First-principles data

Compound  Space group  Method  Shear modulus [GPa]  Young's modulus [GPa]  Poisson ratio  Density [g/cm³]  Hydrostatic bulk modulus [GPa]  Universal anisotropy index  expt.
15R-ZnS  R3m  r2SCAN meta-GGA  35.4  92.3  0.30  4.13  78.3  0.23  ZnS (F-43m): Young's modulus 73.8 GPa (multispectral grade, hot isostatically pressed), Poisson's ratio 0.318 (isotropic average of measured elastic constants); ZnS (phase not stated): shear modulus 33 GPa (ceramic, 293 K, polycrystal average computed from measured single-crystal data); ZnS (sphalerite, F-43m): bulk modulus 75.2 GPa; ZnS (wurtzite, P63mc): density 4.075 g/cm³
RbHB2P2O9  P21/c  r2SCAN meta-GGA  29.7  70.4  0.18  2.88  36.8  0.72  RbHB2P2O9 (monoclinic): density 2.887 g/cm³ (calculated from X-ray cell)
(NH4)2Cu3(PO3F)4  P21/c  r2SCAN+rVV10  20.4  52.7  0.29  3.12  38.6  0.91  -
La3Cu2Ag  No. 123  r2SCAN meta-GGA  20.2  53.9  0.34  7.10  55.3  0.05  -